Computed values

## Nb4AuSiC2 (P-6m2), P substituting for C, 1 in 8
r2SCAN results
lattice parameter a: 3.268 Å
unit cell dimension c: 12.86 Å
average nearest-neighbor distance at the 6-coordinate dopant site: 2.363 Å
change in cell volume per atom: 2.520 %

## Mo2V2S3Se5 (P3m1), iron-on-vanadium substitution (Fe_V) (next to 6 Se), 1-in-6 replacement
r2SCAN+D3(BJ) results
remark: doubtful
lattice parameter a: 3.250 Å
unit cell dimension c: 25.13 Å
average nearest-neighbor distance at the 6-coordinate dopant site: 2.413 Å
change in cell volume per atom: -0.824 %

## Sb2SeTe2 (P-1)
r2SCAN+D3(BJ) results
lattice parameter a: 4.198 Å
unit cell dimension b: 11.10 Å
unit cell dimension c: 11.29 Å

## Rb2CrF5 (P4/mmm), O substituting for F (2-fold site), 1 in 20
r2SCAN results
lattice parameter a: 6.219 Å
unit cell dimension c: 3.841 Å
average nearest-neighbor distance at the 2-coordinate dopant site: 1.814 Å
change in cell volume per atom: -0.907 %

## PtCu5 (C2/m)
r2SCAN results
lattice parameter a: 8.548 Å
unit cell dimension b: 2.694 Å
unit cell dimension c: 6.978 Å
density: 11.59 g/cc
avg. NN distance r_NN: 2.517 Å
β angle of the conventional unit cell: 113.8 deg

## M'-yttrium tantalate (P2/c), cadmium-on-yttrium substitution (Cd_Y), 1-in-4 replacement
r2SCAN results
lattice parameter a: 5.098 Å
unit cell dimension b: 5.569 Å
unit cell dimension c: 5.289 Å
average nearest-neighbor distance at the 8-coordinate dopant site: 2.443 Å
change in cell volume per atom: 1.468 %

## beta-SrCN2 (R-3m), Ge substituting for N, 1 in 16
r2SCAN results
lattice parameter a: 4.060 Å
unit cell dimension c: 15.19 Å
average distance from the dopant site to its nearest neighbor: 1.799 Å
change in cell volume per atom: 5.083 %

## ScIn4GaN6 (Cm), S substituting for N (site 5 of 6), 1 in 18
r2SCAN results
lattice parameter a: 12.78 Å
unit cell dimension b: 3.528 Å
unit cell dimension c: 8.328 Å
average nearest-neighbor distance at the 4-coordinate dopant site: 2.478 Å
change in cell volume per atom: 3.473 %

## In3Te4 (R-3m), aluminum-on-indium substitution (Al_In) (site 1 of 2), 1-in-12 replacement
r2SCAN+D3(BJ) results
lattice parameter a: 4.268 Å
unit cell dimension c: 40.74 Å
average nearest-neighbor distance at the 6-coordinate dopant site: 2.877 Å
change in cell volume per atom: -1.050 %

## Y2Au3Al4Sn (C222), mercury-on-aluminum substitution (Hg_Al) (site 1 of 3), 1-in-12 replacement
r2SCAN results
lattice parameter a: 6.079 Å
unit cell dimension b: 6.069 Å
unit cell dimension c: 11.06 Å
average nearest-neighbor distance at the 4-coordinate dopant site: 2.760 Å
change in cell volume per atom: 1.422 %

## VTeSe4 (C2/m), polonium-on-tellurium substitution (Po_Te), 1-in-6 replacement
r2SCAN+D3(BJ) results
lattice parameter a: 12.24 Å
unit cell dimension b: 3.663 Å
unit cell dimension c: 6.677 Å
average nearest-neighbor distance at the 6-coordinate dopant site: 2.806 Å
change in cell volume per atom: 0.481 %

## Pt7In3 (P-1), nickel-on-platinum substitution (Ni_Pt) (site 1 of 4), 1-in-21 replacement
r2SCAN results
lattice parameter a: 4.060 Å
unit cell dimension b: 5.711 Å
unit cell dimension c: 7.545 Å
average nearest-neighbor distance at the 12-coordinate dopant site: 2.804 Å
change in cell volume per atom: -0.806 %

## Mg2Sc6O (Fm-3m), calcium-on-magnesium substitution (Ca_Mg), 1-in-8 replacement
PBEsol results
lattice parameter a: 9.060 Å
average nearest-neighbor distance at the 12-coordinate dopant site: 3.257 Å
change in cell volume per atom: 1.867 %

## Fe6CoNi3 (P4mm), silver-on-iron substitution (Ag_Fe) (site 1 of 6), 16.7% Ag substitution
r2SCAN results
lattice parameter a: 2.648 Å
unit cell dimension c: 17.20 Å
average nearest-neighbor distance at the 12-coordinate dopant site: 2.729 Å
change in cell volume per atom: 5.955 %

## InAu2Sb (Pmmn)
r2SCAN results
lattice parameter a: 4.414 Å
unit cell dimension b: 5.576 Å
unit cell dimension c: 7.465 Å

## IrPd5 (P-6m2)
r2SCAN results
lattice parameter a: 2.743 Å
unit cell dimension c: 13.66 Å
density: 13.52 g/cc
avg. NN distance r_NN: 2.732 Å
shortest nearest-neighbor distance: 2.721 Å

## HfPtS2Se2 (P-3m1), antimony-on-selenium substitution (Sb_Se), 1-in-8 replacement
r2SCAN+rVV10 results
lattice parameter a: 3.659 Å
unit cell dimension c: 11.77 Å
average nearest-neighbor distance at the 3-coordinate dopant site: 2.647 Å
change in cell volume per atom: 1.622 %

## Nb3Si2 (P4/mbm), iridium-on-niobium substitution (Ir_Nb) (6-fold site), 16.7% Ir substitution
r2SCAN results
lattice parameter a: 6.691 Å
unit cell dimension c: 3.484 Å
average nearest-neighbor distance at the 6-coordinate dopant site: 2.525 Å
change in cell volume per atom: -1.907 %

## Y2IrNi (Fm-3m), Ca substituting for Y, 1 in 16
r2SCAN results
lattice parameter a: 6.790 Å
average nearest-neighbor distance at the 8-coordinate dopant site: 3.011 Å
change in cell volume per atom: -0.069 %

## layered LiMoO2 (R-3m)
r2SCAN results
lattice parameter a: 2.768 Å
unit cell dimension c: 16.07 Å
lab value: a = 2.866, c = 15.474 Å (neutron powder diffraction)

## Ca12Ag11PdAl18 (Cm)
r2SCAN results
lattice parameter a: 13.30 Å
unit cell dimension b: 13.32 Å
unit cell dimension c: 10.62 Å

## Sn2Ge7Si3 (Cm), aluminum-on-silicon substitution (Al_Si) (next to 2 Ge and 2 Si), 11.1% Al substitution
r2SCAN results
lattice parameter a: 15.21 Å
unit cell dimension b: 4.048 Å
unit cell dimension c: 9.738 Å
average nearest-neighbor distance at the 4-coordinate dopant site: 2.504 Å
change in cell volume per atom: 0.413 %

## Ta2Ge (I4/mcm)
r2SCAN results
lattice parameter a: 6.191 Å
unit cell dimension c: 5.239 Å

## CsBaIrH6 (F-43m)
HSE06 results
lattice parameter a: 8.373 Å
density: 5.301 g/cc
avg. NN distance r_NN: 1.970 Å
shortest nearest-neighbor distance: 1.679 Å

## BaMg5Pt2 (Immm)
r2SCAN results
lattice parameter a: 4.367 Å
unit cell dimension b: 8.147 Å
unit cell dimension c: 10.61 Å
density: 5.713 g/cc
avg. NN distance r_NN: 2.775 Å
shortest nearest-neighbor distance: 2.589 Å

## U2Co3Ge (P63/mmc)
PBEsol results
lattice parameter a: 5.085 Å
unit cell dimension c: 7.515 Å
density: 14.32 g/cc
avg. NN distance r_NN: 2.483 Å
average distance between U and its 16 nearest neighbours: 2.919 Å
lab value: a = 5.203, c = 7.687 Å (polycrystal, powder X-ray diffraction)

## Na2TaBiO6 (R3), Mo substituting for Ta, 14.3% Mo
r2SCAN results
lattice parameter a: 5.579 Å
unit cell dimension c: 13.84 Å
average nearest-neighbor distance at the 6-coordinate dopant site: 1.919 Å
change in cell volume per atom: 0.452 %

## Ti2FeAl3 (P63/mmc)
PBEsol results
lattice parameter a: 5.040 Å
unit cell dimension c: 7.910 Å

## CdHg5S6 (P1), Bi substituting for Cd, 1 in 4
r2SCAN+D3(BJ) results
lattice parameter a: 4.161 Å
unit cell dimension b: 6.965 Å
unit cell dimension c: 10.29 Å
average nearest-neighbor distance at the 4-coordinate dopant site: 2.747 Å
change in cell volume per atom: -0.281 %

## Li2Cu2TeO6 (C2/m), Hg substituting for Li, 1 in 8
r2SCAN results
lattice parameter a: 5.770 Å
unit cell dimension b: 8.659 Å
unit cell dimension c: 5.449 Å
average nearest-neighbor distance at the 4-coordinate dopant site: 2.272 Å
change in cell volume per atom: 5.130 %

## Co2Zn2SnGe (Amm2)
r2SCAN results
lattice parameter a: 4.294 Å
unit cell dimension b: 5.378 Å
unit cell dimension c: 8.095 Å
density: 7.816 g/cc
avg. NN distance r_NN: 2.435 Å
average distance between Ge and its 10 nearest neighbours: 2.727 Å

## Gd2O3 (Ia-3), Lu substituting for Gd (site 1 of 2), 1 in 16
PBEsol results
lattice parameter a: 10.70 Å
average nearest-neighbor distance at the 6-coordinate dopant site: 2.243 Å
change in cell volume per atom: -0.695 %